Crystal	Space group	System	observed	Functional	Remark	Result
layered hexagonal (held flat) AlN with Sc on 41.7% of the cation sites, with the dopants filling adjacent basal planes in turn	-	stress-free, Al28Sc20N48 cell	-	DFT-PBEsol	-	lattice constant a 3.506 Å; unit-cell edge c 4.226 Å
h-BN-like Al0.75Sc0.25N with 8.33% Y substitution on the cation sublattice, layers constrained to be planar	-	ε_xx = ε_yy = +1% referred to the wurtzite phase's (0001) plane, one SQS realization, Al32Sc12Y4N48	-	DFT-r2SCAN	not checked against measurements	lattice constant a 3.320 Å; unit-cell edge c 4.534 Å
Re2C	P63/mmc	-	a = 2.842, c = 9.858 Å (powder XRD)	RPBE	-	a 2.8692 Å; unit-cell edge length c 9.9275 Å
calcium nickel silicide CaNi2Si2	I4/mmm, No. 139	-	a = 3.987, c = 9.672 Å (diffraction)	DFT-PBEsol	-	a 3.939 Å; unit-cell edge length c 9.5932 Å
wurtzite-type GaN with zinc substituted on 25% and tungsten on 8.33% of the cation sites	-	zero pressure, one Ga32Zn12W4N48 SQS	-	DFT-HSE06	not checked against measurements	lattice constant a 3.236 Å; unit-cell edge c 5.234 Å
neodymium-doped wurtzite GaN (4.17% of cation sites)	-	zero pressure, one Ga46Nd2N48 SQS	-	DFT (LDA)	not checked against measurements	lattice constant a 3.182 Å; unit-cell edge c 5.175 Å
polar orthorhombic (Pca21) Hf0.5Zr0.5O2 with Bi on 12.5% of the cation sites and compensating vacancies on 3.12% of the O sites	-	zero pressure, one Hf14Zr14Bi4O62 SQS	-	DFT-r2SCAN	not checked against measurements	lattice constant a 5.348 Å; cell parameter b 5.107 Å; unit-cell edge c 5.135 Å
zinc blende GaN with Zn on 4.17% of the cation sites and Si on 4.17% of the cation sites	-	stress-free, one quasi-random Ga44Zn2Si2N48 cell	-	r²SCAN+rVV10	not checked against measurements	lattice constant a 4.479 Å
magnesium-doped wurtzite BeO (50% of cation sites)	-	zero pressure, one Be24Mg24O48 SQS	-	DFT-PBEsol	not checked against measurements	lattice constant a 3.051 Å; unit-cell edge c 4.548 Å
wurtzite-type GaN with strontium substituted on 12.5% and germanium on 12.5% of the cation sites	-	zero pressure, one Ga36Sr6Ge6N48 SQS	-	DFT-PBEsol	not checked against measurements	lattice constant a 3.276 Å; unit-cell edge c 5.298 Å
perovskite (CaTiO3)_8 containing 1 Ti-site Nb and 1 O-site N	-	stress-free P1 cell, most stable ordering found, pseudocubic frame with a ≤ b ≤ c	-	DFT-PBEsol	not checked against measurements	a 3.806 Å; unit-cell edge length b 3.820 Å; cell parameter along the c axis 3.847 Å; unit-cell volume per formula unit (V/Z) 55.92 Å3; mean bridging-anion bond angle between neighbouring octahedra 153.1 °; largest deviation of α, β or γ from 90° 1.1 °
Ge-doped rocksalt Al0.67Sc0.33N with Ge on 6.25% of cation sites and charge-compensating cation vacancies on 2.08%	-	zero pressure, one Al28Sc16Ge3N48 SQS	-	r²SCAN+rVV10	not checked against measurements	lattice constant a 4.221 Å